Simulation summary

Task: estimate the DFT (PBE) result for ordered Ta₀.₅Nb₀.₅N (112̄0) (space group P6̄m2) (film 7.3 angstroms in thickness).
Answer: work function 3.8 eV

Task: estimate the DFT (PBE) result for O₄SiTi (010) (space group Cmmm) (film 12.7 angstroms in thickness).
Answer: calculated smallest direct gap 1.167 eV

Q: What does PET-MAD-S 1.6 (machine-learned potential) give for the (111) surface of fluorite CdF2 (space group Fm-3m) (19.0 Å film)?
A: The surface energy is 0.5 J/m2.

Q: What does DFT (PBEsol) give for Al substituting for Sn (site 2 of 2) in Sn3GeO8 (space group Cmmm) (1 in 6)?
A: The lattice constant a is 6.560 Å, the lattice constant b is 6.590 Å, the lattice constant c is 6.191 Å, the mean distance from the doped site to its 6 nearest neighbours is 1.950 Å and the change in volume per atom is -2.930 %.

Task: estimate the DFT (PBE) result for Zn at the In position in BInP₂ (space group P4̄m2) (site fraction 1/8).
Answer: lattice constant a 3.551 Å, mean distance from the doped site to its 4 nearest neighbours 2.367 Å and change in volume per atom -2.061 %

Task: estimate the DFT (PBEsol) result for the (11-20) surface of 1H-CaAlSi (space group P-6m2) (10.5 Å film).
Answer: work function 4.1 eV

Q: What does BLYP give for a neutral vacancy on the W sublattice in MoSi₆W₂ (space group Fmmm) (pure-element reservoirs, 27-atom supercell) (remark: doubtful: it includes the strain energy of another functional's geometry)?
A: The formation energy is 2.3 eV.

Q: What does HSE06 hybrid DFT give for Cd₆Hg₅MgS₆Te₆ (space group P31m)?
A: The calculated band gap is 0.3 eV.

Q: What does DFT (PBEsol) give for PtY₂Zn (110) (space group P4/mmm) (film 12.6 angstroms in thickness) (remark: doubtful: it includes the strain energy of another functional's geometry)?
A: The surface energy is 1.2 J/m2.

As measured, PdSe2 (Pbca) has a = 5.77, b = 5.91, c = 7.73 Å (orthorhombic puckered pentagonal layered, single crystal, 300 K, Pbca setting, single-crystal X-ray diffraction, on the paper's own axes).
Task: estimate the rVV10 result for orthorhombic PdSe2 (space group Pbca).
Answer: lattice constant a 6.301 Å, lattice constant b 6.357 Å and lattice constant c 6.350 Å

Task: estimate the DFT (PBE) result for BiNaSe₂ (001) (space group Fd3̄m) (film 9.1 angstroms in thickness).
Answer: ionization potential 4.8 eV

Q: What does DFT (PBEsol) give for B₂NbTi (010) (space group Amm2) (film 9.8 angstroms in thickness)?
A: The surface energy is 3.8 J/m2.

Q: What does DFT (PBEsol) give for Hf₂O₉Pb₃Zr (space group Cm)?
A: The density is 9.374 g/cm³, the mean distance to the nearest neighbour is 2.106 Å, the lattice constant b is 5.844 Å, the lattice constant c is 7.170 Å, the β of the conventional cell is 90.55 ° and the mean distance from Hf to its 6 nearest neighbours is 2.086 Å.

Experiment gives AlSb (F-43m) a smallest direct gap of 2.22 eV (zincblende).
Q: What does PBE+D3(BJ) give for AlSb (space group F-43m)?
A: The calculated smallest direct gap is 1.538 eV.

Task: estimate the SevenNet-l3i5 (machine-learned potential) result for BaCu₄O₄Sr (space group I4̄m2).
Answer: bulk modulus 70 GPa

Task: estimate the DFT (PBE) result for RbAuBr3 (space group C2/m).
Answer: shortest distance between two atoms 2.460 Å

Task: estimate the revPBE+D3 result for a neutral vacancy on the S sublattice (site 2 of 3) in 6H-SZn (Zn-rich limit, 36-atom supercell) (remark: doubtful: it includes the strain energy of another functional's geometry).
Answer: formation energy 2.3 eV

Q: What does DFT (PBEsol) give for a (100) film of Ba4Sr (about 11 Å thick ({210} on the underlying cubic axes), with Ca for the outermost Ba)?
A: The work function is 2.6 eV.

Q: What does LDA (VWN) give for a two-dimensional structure of NbSe₂ (space group P6₃/mmc) (thickness of 4 layers)?
A: The density of states within about 0.2 eV of the Fermi level is 0.873 states/eV per atom.

Task: estimate the DFT (PBEsol) result for ordered Sn₀.₀₆₂₅Ge₀.₃₁₂₅Si₀.₆₂₅ (space group P1).
Answer: hole mass (harmonic mean over directions) 0.155 m_e and energy of mixing from Sn3Si5 and Ge3Si5 in the Cm structure 10.49 meV/atom

Q: What does DFT (PBEsol) give for O₄TiV (100) (space group I4̄m2) (film 5.6 angstroms in thickness)?
A: The calculated band gap is 0.0 eV.

Q: What does DFT-LDA give for the (110) surface of IrCoCdSi (space group P4mm) (6.0 Å film) (remark: doubtful)?
A: The work function is 4.8 eV.

Task: estimate the HSE06@PBE result for S at the Te position (next to 3 Bi) in a sheet of Bi₂GeTe₄ (site fraction 1/16) (remark: doubtful).
Answer: ionization potential 5.0 eV

Q: What does DFT (PBEsol) give for Cu3Au-type Cu₃Pd (111) (film 8.4 angstroms in thickness)?
A: The work function is 5.0 eV.

Task: estimate the HSE06@PBE result for a neutral Al interstitial in ordered Ga₀.₅Al₀.₅N (space group P3m1) (periodic cell with 36 atoms).
Answer: calculated widest gap near the Fermi level 1.651 eV, calculated gap between filled and empty levels 1.064 eV, net spin moment of the cell 1 μB and largest spin moment on one atom 0.158 μB

Q: What does DFT (PBEsol) give for the (110) surface of B2 PdCu (space group Pm-3m) (18.8 Å film)?
A: The mean distance to the nearest neighbour is 2.556 Å, the distance between the film's outermost nuclei is 16.72 Å and the shortest distance between two atoms is 2.539 Å.

Q: What does r2SCAN meta-GGA give for the (11-20) surface of Tl2VCS (space group P-6m2) (6.9 Å film)?
A: The largest spin moment on one atom is 1.023 μB.

Q: What does r²SCAN+rVV10 give for a neutral vacancy on the Sn sublattice in MgSb₂Sn (space group R3m) (periodic cell with 28 atoms)?
A: The density of states within about 0.4 eV of the Fermi level is 0.207 states/eV per atom.

Task: estimate the DFT (PBE) result for Co at the Ni position (site 2 of 3) in Mn₃Ni₈Pt (space group P4/mmm) (with 12.5% cobalt).
Answer: lattice constant a 3.625 Å, lattice constant c 10.79 Å, mean distance from the doped site to its 12 nearest neighbours 2.530 Å and change in volume per atom -0.114 %

In experiments on Bi (phase not stated), the mean surface energy is 0.5 J/m² (513 K).
Task: estimate the DFT (PBE) result for rhombohedral Bi (0001) (space group R3̄m) (film 3.8 angstroms in thickness) (remark: doubtful: it includes the strain energy of another functional's geometry).
Answer: surface energy 0.1 J/m2

Q: What does rev-vdW-DF2 give for monoclinic NbTe₂ (010) (film 3.6 angstroms in thickness) (remark: doubtful: it includes the strain energy of another functional's geometry)?
A: The surface energy is 0.6 J/m2.

Q: What does PBE+D3(BJ) give for Sb at the W position in NbO₄W (space group P6̄m2) (+1.5% (0001) epitaxial strain, dopant fraction 1/4) (remark: doubtful)?
A: The density of states within about 0.4 eV of the Fermi level is 0.447 states/eV per atom.